Simulation summary

Cs3ErAs2 (Pccm, orthorhombic) was studied in DFT-HSE06 (remark: 4f levels left out), where its theoretical bandgap equals 1.2 eV. The neutral selenium vacancy in Chevrel-phase MgMo3Se4 (P-1, triclinic) (selenium chemical potential at its upper limit) was studied in DFT-r2SCAN, where its formation energy equals 3.3 eV. ThNiCu2 (R-3m, rhombohedral) was studied in DFT-r2SCAN, where its formation energy equals -0.2 eV atom⁻¹. Measurements on OsTe2 (Pa-3) find a volume of 21.81 Å³/atom (diffraction). Within r2SCAN+rVV10, OsTe2 (Pa-3) is found to have a mean atomic volume of 22 Å3/atom. Within DFT-r2SCAN, Ti4Fe3Hg3 (P4/mmm, tetragonal) (remark: the magnetic order is undecided) is found to have a maximum magnetic moment on an individual atom of 1.75 μ_B, a saturation magnetic polarisation Js of 0.00 T and an abs(P(EF)) of 0.00 %. Within DFT-r2SCAN, the (310) surface of Sr4Be4Ge19 (I-43m) (remark: may be polar) is found to have an E_surf of 1.0 J m⁻². Experiment gives EuAl4 (I4/mmm) a density of 3.997 g/cm³ (X-ray density). EuAl4 (I4/mmm, tetragonal) was studied in DFT-r2SCAN, where its density ρ equals 4.10 g/cm³, its energy relative to competing phases equals -14 meV per atom, its cohesive energy per atom equals 3.63 eV atom⁻¹ and its DOS at the Fermi level equals 0.31 per eV per atom. Within HSE06+D3, ScSbO3 (Pnma, orthorhombic) is found to have a theoretical bandgap of 2.9 eV. Within the study of adsorption in HSE06 (starting from r2SCAN's structures), a (001)-oriented CuGaGeS4 surface (I-4, tetragonal) (slab: large) is found to have an E_ads of CO (HSE06) of -0.71 eV. a (101)-oriented (NH4)6Tl3Mg8RuF27 surface (P1, triclinic) was studied in DFT-r2SCAN (remark: perhaps lowered by a distortion), where its E_surf equals 0.7 J m⁻². Ca7Mn16ZnAs16 (P3m1) was studied in DFT-r2SCAN, where its maximum magnetic moment on an individual atom equals 4.07 μ_B, its saturation magnetic polarisation Js equals 0.00 T and its E(lowest non-FM order) − E(FM) equals -314 meV per magnetic atom. Y2GaRhW2O12 (P2_1, monoclinic) was studied in DFT-HSE06, where its theoretical minimum direct band gap equals 2.82 eV. Within DFT-r2SCAN, Mg2PCl (I-42d, tetragonal) is found to have a bulk modulus K of 39 GPa. Within DFT-r2SCAN, Mn2Al2Ge (P4/nmm, tetragonal) is found to have a magnetization M of 0.0 μB per atom. Within DFT-r2SCAN, NaAg16Hg6RuSi8O32 (C2, monoclinic) is found to have a theoretical bandgap of 0.4 eV. Within r2SCAN+rVV10, yttrium oxytungstate (P2_12_12_1, orthorhombic) is found to have a magnetization M of 0.0 μB per atom.